Simulation summary

ordered In0.5Ga0.5Se [R3m, #160], at 6 GPa by rVV10 → mean atomic volume 24 Å3/atom
SnGeTe2 [Cm] by B3PW91 → calculated minimum direct band gap 0.990 eV
cubic CaZrO3 [Pm-3m], at 4.5 GPa by DFT (r2SCAN) → mean atomic volume 14 Å3/atom [measured: CaZrO3 (Pm-3m) at ambient pressure: volume 12.99 Å³/atom (diffraction)]
RuNiSi4 [R-3m, #166] by MACE-MPA-0 (machine-learned potential) → elastic constant C44 21.36 GPa
ordered Sn0.5Si0.5C [R3m, #160], +2.4% biaxial strain in the (0001) plane by RPBE+D3 (remark: without LO-TO splitting) → highest optical phonon frequency at Γ 780 cm^-1
PbSn [R-3m, #166], +1.5% biaxial strain in the (10-10) plane by DFT (PBE) → lattice parameter along the a axis 3.426 Å, c-axis lattice parameter 17.55 Å, crystal density 8.938 g/cm3, mean nearest-neighbor separation 3.426 Å, min. Sn–1NN distance 3.426 Å, maximum distance from Sn to its first-shell neighbors 3.593 Å
ordered Hf1.5Zr0.5CN [I4/mmm, #139], -2.25% biaxial strain in the (001) plane, other dimensions held by DFT (r2SCAN) → mean nearest-neighbor separation 2.245 Å, min. C–1NN distance 2.245 Å, maximum distance from C to its first-shell neighbors 2.319 Å
Li2ZnTiH8 [P-1, #2], -3% uniaxial strain along [001] by DFT (PBE) → directionally averaged hole effective mass (harmonic mean) 1.224 mₑ
Cd3SiO5 [P4/nmm, #129] by DFT (PBEsol) → electron effective mass m* 0.24 mₑ
V2S2SeTe [P3m1] by vdW-DF-cx → net magnetic moment μ 0.3 Bohr magnetons per atom
ordered AlTe0.25Se0.25S0.5 [P3m1, #156] by r²SCAN+D3(BJ) → mean atomic volume 25 Å3/atom
SnCdSeTe [P4/mmm] by DFT (r2SCAN) → mean atomic volume 28 Å3/atom
Cu2Ag5In3 [Pm, #6], at 3 GPa by DFT (PBE) → lattice parameter along the a axis 6.615 Å, length of lattice vector b 3.054 Å, c-axis lattice parameter 9.315 Å, crystal density 9.112 g/cm3, mean nearest-neighbor separation 2.737 Å, min. Cu–1NN distance 2.658 Å
CdZnTe2 [Pmn21] by DFT (r2SCAN) → mean atomic volume 32 Å3/atom
In2GaN3 [P3m1] by r²SCAN+D4 → formation energy from the elements -0.3 eV per atom
WMoSe2Te2 [P-6m2] by PBE+D3(BJ) → lattice parameter along the a axis 3.375 Å, c-axis lattice parameter 13.25 Å, crystal density 8.800 g/cm3, mean nearest-neighbor separation 2.623 Å, min. Se–1NN distance 2.554 Å, maximum distance from Se to its first-shell neighbors 2.554 Å